DFT results

Crystal, Space group, Case, observed, Theory, Remark, Result
Mg2Zn4Se5Te, P3, -, -, r²SCAN, -, density 4.630 g/cm³; mean distance to the nearest neighbour 2.492 Å; lattice constant a 7.154 Å; lattice constant c 6.736 Å; mean distance from Se to its 4 nearest neighbours 2.500 Å
TiPdCoGa, "F4̄3m, No. 216", -, -, HSE06, -, volume 14.0 Å³ per atom
ordered Mg₀.₂₅Hg₀.₇₅Se₀.₅Te₀.₅, "Cmm2, No. 35", -, -, r²SCAN, doubtful: the gap is so narrow that the bands may be inverted, hole mass (harmonic mean over directions) 0.109 m_e
anatase TiO₂, "I4₁/amd, No. 141", shear strain of +1.5% between the [100] and [001] directions, -, GFN1-xTB (tight binding), -, energy relative to the unstrained cell 0.272 meV/atom; shear stress 0.620 GPa
IrRh₂Pt, "I4̄m2, No. 119", -, -, SevenNet-0 (machine-learned potential), -, elastic constant C44 94.17 GPa; Poisson's ratio (Hill average) 0.388; longitudinal speed of sound in a polycrystal 4.505 km/s; transverse speed of sound in a polycrystal 1.928 km/s; elastic Debye temperature 264.9 K
Sr₂CdI₆, "P3̄1m, No. 162", at 4.5 GPa, -, HSE06+D3, -, volume 35.6 Å³ per atom
NaBa₄AgC₂O₁₀, "I4̄2m, No. 121", at 12 GPa, -, MACE-MPA-0 (machine-learned potential), -, volume 13.8 Å³ per atom
K₆O₂Te, "P3̄1m, No. 162", at the lattice parameters of K₆O₂Se, -, HSE06, -, calculated band gap 2.08 eV
ordered Mg₀.₂Cd₀.₂Zn₀.₆S₀.₂Se₀.₈, "Cm, No. 8", -, -, LDA, -, formation energy -0.78 eV per atom
ScSi2, P21/m, on the lattice of TiSi2, -, r²SCAN, -, density of states within about 0.2 eV of the Fermi level 0.313 states/eV per atom
Au3TaSSe3, R3m, -, -, TM, -, calculated band gap 0.50 eV
Cu₂PbO₂, "C2/c, No. 15", -, "band gap = 1.7 eV (powder, optical measurement)", PBEsol, -, calculated smallest direct gap 0.715 eV
MgCdHg3S5, R3m, -, -, PBEsol, -, calculated smallest direct gap 0.151 eV
CaGa₂As₂, "R3̄m, No. 166", -, -, PET-OMAD-S (machine-learned potential), -, shear modulus (Hill average) 37.60 GPa; Young's modulus (Hill average) 92.66 GPa; elastic constant C11 119.0 GPa; elastic constant C12 28.24 GPa; elastic constant C13 31.81 GPa; elastic constant C33 98.61 GPa
Cd₄Bi₆O₁₃, "Amm2, No. 38", -, -, MACE-MPA-0 (machine-learned potential), without LO-TO splitting, highest zone-center phonon 666 cm⁻¹
ScWN₃, "R3c, No. 161", -, -, PBEsol, without LO-TO splitting, highest zone-center phonon 947 cm⁻¹
PtAg₃, "Pm3̄m, No. 221", -, -, PET-MAD-S 1.6 (machine-learned potential), without LO-TO splitting, highest zone-center phonon 171 cm⁻¹
IrCoCuAl₃, "P4mm, No. 99", -, -, HSE06, -, volume 12.7 Å³ per atom
Ta₂O₅, "Pmmn, No. 59", "(100) biaxial strain, ε = +0.8%", "unstrained Ta2O5 (phase not stated): refractive index = 2.24 (single crystal, at 514.5 nm)", HSE06+BSE, -, refractive index at 589 nm with excitons 2.234
L12 Pt₃Pb, "Pm3̄m, No. 221", -, -, SCAN, -, density of states within about 0.2 eV of the Fermi level 0.287 states/eV per atom; mean Fermi velocity 3.260 10⁵ m/s
Li₂BaHfO₄, "I4̄2m, No. 121", -, -, HSE06, -, volume 14.1 Å³ per atom
ordered Rb₀.₅Cs₀.₅ZnP, "P3̄m1, No. 164", -, -, HSE06, -, calculated band gap 1.34 eV
Li₃Al, "Fm3̄m, No. 225", -, -, MACE-MPA-0 (machine-learned potential), -, lowest optical phonon at the zone centre (negative if imaginary) 231.4 cm⁻¹
Zr₄NiSn, "I422, No. 97", -, -, PBEsol+DMFT, -, largest lasting moment of a d shell in the paramagnet 0.076 μB; largest instantaneous moment of a d shell 1.035 μB; mass enhancement of the quasiparticles 1.049
Pb4SnS5, C2/m, -, -, r²SCAN, -, formation energy -0.63 eV per atom
ordered In₀.₇₅Ga₀.₂₅, "Pm3̄m, No. 221", -, -, r2SCAN+D3(BJ)-ATM, -, volume 23.7 Å³ per atom
Cu₂ZnSnS₄, "I4̄, No. 82", +1% [001] uniaxial strain, -, r²SCAN, -, lowest optical phonon at the zone centre (negative if imaginary) 77.65 cm⁻¹
Cs2PbCl2At2, I4/mmm, at 1.5 GPa, -, HSE06, -, lowest optical phonon at the zone centre (negative if imaginary) 20.64 cm⁻¹
ScZr₄Cd, "Cmmm, No. 65", -, -, HSE06, doubtful: it relaxed to a cell whose proportions differ from the given one's by over 8%, volume 23.2 Å³ per atom
Ta4Pt, C2/m, -, -, HSE06, -, formation energy -0.26 eV per atom
InAl2As3, Imm2, at 4 GPa, -, PBEsol, -, volume 23.2 Å³ per atom
Ga₂Al₅As₂Sb₅, "R3m, No. 160", "[0001] axis strained by +2.4%, remaining dimensions unchanged", -, PBEsol, without LO-TO splitting, highest zone-center phonon 342 cm⁻¹